Computed values

[r2SCAN+SOC] intermetallic Co4Pt3 (I4/mmm, No. 139): electronic density of states near the Fermi level (within about 0.2 eV) = 0.882 states/eV per atom, maximum site-projected spin moment = 2.029 μ_B, magnitude of the largest atomic orbital magnetic moment = 0.079 μ_B
[hybrid DFT (HSE06)] InPSTe2 (Imm2, No. 44), at p = 2 GPa: electronic density of states near the Fermi level (within about 0.2 eV) = 0.290 states/eV per atom
[HISS] gallium indium aluminum nitride GaIn3AlN5 (R3m, No. 160), -1.5% [11-20] uniaxial strain: computed direct band gap = 1.812 eV
[hybrid DFT (HSE06)] Ti5C2N3 (Immm), +3% biaxial strain in the (001) plane: electronic density of states near the Fermi level (within about 0.2 eV) = 0.279 states/eV per atom, E_strain = 33.55 meV/atom, mean in-plane stress (negative in compression) = 18.01 GPa
[DFT (r2SCAN)] AgCuZn4 (C2/m), -4.5% biaxial strain in the (100) plane: a-axis lattice constant = 9.538 Å, b lattice parameter = 3.256 Å, c-axis lattice parameter = 5.528 Å, mass density = 8.754 g/cm^3, mean distance to the closest neighbouring atom = 2.593 Å, shortest Zn–neighbor distance in the first coordination shell = 2.572 Å
[SevenNet-l3i5 (machine-learned potential)] intermetallic NiGa4 (P3_121, No. 152): elastic stiffness c44 = 15.59 GPa, Poisson's ratio (Hill) = 0.381, polycrystalline longitudinal elastic wave velocity v_l = 3.532 km s⁻¹, polycrystalline transverse sound velocity = 1.547 km s⁻¹, elastic Debye temperature θ_D = 204.7 K
[PET-OMat-S (machine-learned potential)] CsRb3Na2Li2Te4 (Fmm2): polycrystalline shear modulus in the Voigt-Reuss-Hill approximation = 8.41 GPa, Young's modulus E in the Hill approximation = 21.48 GPa, Poisson's ratio (Hill) = 0.277, polycrystalline longitudinal elastic wave velocity v_l = 2.746 km s⁻¹, polycrystalline transverse sound velocity = 1.525 km s⁻¹, elastic Debye temperature θ_D = 152.2 K
[SevenNet-0+D3(BJ) (machine-learned potential)] C2H14F4O5TeZr (P-1, No. 2): cell volume per atom = 10 A^3/atom
[DFT (PBEsol)] tetragonal TlSe (I4/mcm): lowest optical phonon frequency at Γ (imaginary shown as negative) = 15.70 cm^-1
[r2SCAN+rVV10] HfPt2Se3Te3 (P3m1, No. 156): electronic density of states near the Fermi level (within about 0.2 eV) = 0.228 states/eV per atom
[DFT (PBEsol)] strontium zirconium oxide Sr4Zr4O11 (Amm2, No. 38): cell volume per atom = 14 A^3/atom
[DFT-LDA] wurtzite InN (P63mc), +2.25% biaxial strain in the (0001) plane, other dimensions held: computed energy gap = 0.0 eV; vs lab value: unstrained InN (P63mc): band gap = 0.7 eV (photoluminescence)
[rev-vdW-DF2] SnBr2 (P-3m1), on the lattice of GeBr2: polycrystalline shear modulus in the Voigt-Reuss-Hill approximation = 11.12 GPa, Young's modulus E in the Hill approximation = 30.17 GPa, elastic stiffness c11 = 49.77 GPa, elastic stiffness c12 = 22.93 GPa, elastic stiffness c13 = 29.43 GPa
[MACE-MPA-0 (machine-learned potential)] YPtSiGe (Cm, No. 8): polycrystalline transverse sound velocity = 1.966 km s⁻¹, elastic Debye temperature θ_D = 246.1 K
[r2SCAN+D4] Ga3AlAsSb3 (R3m, No. 160) (remark: doubtful: it includes the strain energy of another functional's geometry): formation energy per atom = -0.3 eV atom⁻¹
[DFT (PBEsol)] ScMn3Ag12 (P4/mmm) (remark: not the ground state): cell volume per atom = 17 A^3/atom
[DFT-LDA] MgCu4Sn-type MgLuNi4: cell volume per atom = 13 A^3/atom
[LDA+U] copper scandium aluminum oxide CuSc2AlO5 (P3m1, No. 156): cell volume per atom = 11 A^3/atom
[r2SCAN+D3(BJ)] Sn2As2Se5 (P-3m1, No. 164), under +4.5% shear between [1-100] and [0001]: E_strain = 2.526 meV/atom, τ_shear = 0.502 GPa
[GAM] intermetallic RhLi7 (Fm-3m, No. 225): computed energy gap = 0.0 eV
[DFT (PBEsol)] intermetallic Au6Cd (R-3, No. 148), constrained to the Au6Ga lattice: mean distance to the closest neighbouring atom = 2.758 Å, ⟨d_NN⟩ (Cd site, 8-fold coordination) = 2.822 Å
[DFT (r2SCAN)] gadolinium nickel aluminum germanide Gd2Ni8AlGe (Immm, No. 71): formation energy per atom = -0.5 eV atom⁻¹
[DFT (r2SCAN)] Cu3AsTe4 (I-42m, No. 121): electronic density of states near the Fermi level (within about 0.2 eV) = 0.324 states/eV per atom
[DFT-LDA] Mg2CuGaSe4 (Aem2) (remark: doubtful: it includes the strain energy of another functional's geometry): formation energy per atom = -0.8 eV atom⁻¹
[DFT (PBEsol)] intermetallic Ca3Cu4In2 (C2/m, No. 12): electronic density of states near the Fermi level (within about 0.2 eV) = 0.584 states/eV per atom
[hybrid DFT (HSE06)] Sr5N2Se2 (C2/m): a-axis lattice constant = 14.22 Å, b lattice parameter = 5.034 Å, c-axis lattice parameter = 8.122 Å, mass density = 4.349 g/cm^3, mean distance to the closest neighbouring atom = 2.677 Å, β (conventional cell) = 125.0 deg
[revTPSS] intermetallic Nb2Cu3 (I4/mmm, No. 139): electronic density of states near the Fermi level (within about 0.2 eV) = 0.663 states/eV per atom
[HISS+SOC] copper indium germanide Cu9In2Ge (P4/mmm, No. 123), ε_biax = -1% in the (110) plane: electronic density of states near the Fermi level (within about 0.4 eV) = 0.238 states/eV per atom, E_strain = 1.839 meV/atom, mean in-plane stress (negative in compression) = -2.155 GPa
[MS-PBEl] iron indium gallium selenide Fe2InGa3Se8 (C2, No. 5), spin-unpolarized (remark: doubtful: it includes the strain energy of another functional's geometry): energy relative to the ferromagnetically initialized state = 1647 meV per Fe atom
[PET-MAD-S 1.6 (machine-learned potential)] HfTi3Sn2 (P3m1): polycrystalline shear modulus in the Voigt-Reuss-Hill approximation = 57.40 GPa, Young's modulus E in the Hill approximation = 147.7 GPa, largest normal-mode wavenumber at the simulation cell's Brillouin-zone center = 260.0 cm^-1, relative energy vs. P-6m2 ordering = -37.83 meV/atom, Poisson's ratio (Hill) = 0.287, polycrystalline longitudinal elastic wave velocity v_l = 4.850 km s⁻¹
[DFT (r2SCAN)] BaPdS2 (Cmcm), -2% biaxial strain in the (001) plane: computed direct band gap = 0.578 eV
[DFT (r2SCAN)] intermetallic PtNiAg2Al6 (Amm2, No. 38): cell volume per atom = 15 A^3/atom